Computed values

Task: estimate the LDA result for O3 Sr1 V1 (010) (space group #11) (5.9 Å thick film).
Answer: largest single-site spin moment (m_max) 1.011 μB

Task: estimate the HSE06 result for elpasolite Rb2NaCrF6.
Answer: largest single-site spin moment (m_max) 2.584 μB

As measured, Co1 Ge2 O7 Sr2 (P-421m) has an ordered moment of 2.81 μB (for Co, 2.5 K, neutron powder diffraction).
Task: estimate the r²SCAN result for Co1 Ge2 O7 Sr2 (space group #113).
Answer: largest single-site spin moment (m_max) 2.530 μB

Q: What does optB86b-vdW give for a boron-for-selenium substitution (site 1 of 2) in gallium(II) selenide (GaSe) (space group #187) (substituted fraction x = 1/16)?
A: The largest single-site spin moment (m_max) is 0.060 μB.

In the lab, CuRh2O4 (tetragonally distorted spinel, I41/amd) shows an ordered moment of 0.56 μB (powder, for Cu, 4 K, neutron scattering).
Q: What does HSE06 give for CuRh2O4 (space group Fd-3m)?
A: The largest single-site spin moment (m_max) is 0.736 μB.

Task: estimate the HSE06 result for Hf3 Mn1 N1 (110) (space group #63) (9.3 Å thick film).
Answer: largest single-site spin moment (m_max) 4.403 μB

Q: What does PBEsol give for the (100) surface of CaMnOS (space group Cmc21) (5.6 Å film) (remark: not the ground state)?
A: The largest single-site spin moment (m_max) is 3.784 μB.

Experimentally, RbFeMo2O8 (P-3) has an ordered moment of 3.9 μB (for Fe, 2 K, neutron diffraction).
Q: What does HSE06 give for rubidium iron molybdate (RbFeMo2O8) (space group #147) (remark: not the ground state)?
A: The largest single-site spin moment (m_max) is 4.202 μB.

Q: What does PBEsol give for C1 Cr2 Sc2 Si2 (100) (space group #12) (12.7 Å thick film) (remark: doubtful)?
A: The largest single-site spin moment (m_max) is 2.064 μB.

Task: estimate the HSE06 result for beta-cobalt pyroarsenate (110) (space group #12) (5.0 Å thick film).
Answer: largest single-site spin moment (m_max) 2.673 μB

Q: What does r²SCAN+rVV10 give for a fluorine-for-oxygen substitution in a sheet of nickel dioxide (NiO2) (substituted fraction x = 1/24) (remark: doubtful: differences from other cells or methods may come from unequal k-meshes, smearings or other settings)?
A: The largest single-site spin moment (m_max) is 0.342 μB.

Q: What does PBEsol give for F4 Fe1 Mg1 (space group #15)?
A: The largest single-site spin moment (m_max) is 3.495 μB.

Q: What does HSE06 give for Li3 Ni2 O6 Sb1 (010) (space group #12) (4.5 Å thick film)?
A: The largest single-site spin moment (m_max) is 1.664 μB.

Q: What does HSE06 give for Cu1 Ga4 In1 O8 (space group #216)?
A: The largest single-site spin moment (m_max) is 0.000 μB.

Q: What does PBEsol give for Cs2 Mn3 Se4 (space group #72) (remark: not the ground state; doubtful: it relaxed to a cell whose proportions differ from the given one's by over 8%)?
A: The largest single-site spin moment (m_max) is 4.332 μB.

Task: estimate the HSE06+D3(BJ) result for VPt2SSe5 (space group Cm).
Answer: largest single-site spin moment (m_max) 1.268 μB

Q: What does PBEsol give for Cl6 Mn2 Pb1 (space group #162)?
A: The largest single-site spin moment (m_max) is 4.423 μB.

Q: What does PBEsol give for O3 V1 Zn1 (001) (space group #2) (5.0 Å thick film)?
A: The largest single-site spin moment (m_max) is 0.733 μB.

Q: What does WC give for a (11-20) film of Br6 Cr1 Mg1 Rb1 (thickness ≈ 10 Å, Cl substituted for the outermost Br)?
A: The largest single-site spin moment (m_max) is 2.880 μB.

Task: estimate the HSE06 result for IrCo5 (space group P-62m).
Answer: largest single-site spin moment (m_max) 2.088 μB

In the lab, Ni2SiO4 (Pnma) shows an ordered moment of 2.08 μB (for Ni, the larger of two sites' moments, at 2 K, by neutron diffraction, on a powder).
Task: estimate the PBEsol result for nickel(II) orthosilicate (Ni2SiO4) (space group #227).
Answer: largest single-site spin moment (m_max) 1.577 μB

Q: What does PBEsol give for the (110) surface of HfIrCoIn (space group F-43m) (6.7 Å film) (remark: doubtful)?
A: The largest single-site spin moment (m_max) is 0.478 μB.

Task: estimate the HSE06 result for Ba2 O2 Ru1 Se2 (010) (space group #12) (8.0 Å thick film).
Answer: largest single-site spin moment (m_max) 1.356 μB

Task: estimate the r²SCAN result for copper metasilicate (CuSiO3) (space group #51) (remark: not the ground state).
Answer: largest single-site spin moment (m_max) 0.695 μB

Q: What does r²SCAN+rVV10 give for Ba1 Mn1 P2 Se8 (space group #147)?
A: The largest single-site spin moment (m_max) is 3.416 μB.

Q: What does r²SCAN give for Ba2 La1 O4 Ru1 S2 (space group #139) (remark: not the ground state)?
A: The largest single-site spin moment (m_max) is 1.693 μB.

Q: What does PBEsol give for a ruthenium-for-silver substitution in monoclinic silver(I) carbonate (substituted fraction x = 1/12) (remark: doubtful: differences from other cells or methods may come from unequal k-meshes, smearings or other settings)?
A: The largest single-site spin moment (m_max) is 1.599 μB.

Q: What does rVV10 give for the neutral bromine vacancy in Br1 I2 Nb1 O1 (space group #12) (supercell of 30 atoms) (remark: doubtful: differences from other cells or methods may come from unequal k-meshes, smearings or other settings)?
A: The largest single-site spin moment (m_max) is 0.255 μB.

Q: What does r²SCAN give for Nd1 O2 Rb1 (11-20) (space group #166) (3.6 Å thick film)?
A: The largest single-site spin moment (m_max) is 2.677 μB.

Q: What does LDA+U give for mcbirneyite (copper(II) orthovanadate)?
A: The largest single-site spin moment (m_max) is 0.687 μB.

Q: What does MS1 give for Bi1 F5 Ni1 (space group #15) (remark: not the ground state)?
A: The largest single-site spin moment (m_max) is 1.785 μB.

Q: What does TASK give for Al2 Mn1 O8 W1 (space group #65)?
A: The largest single-site spin moment (m_max) is 3.046 μB.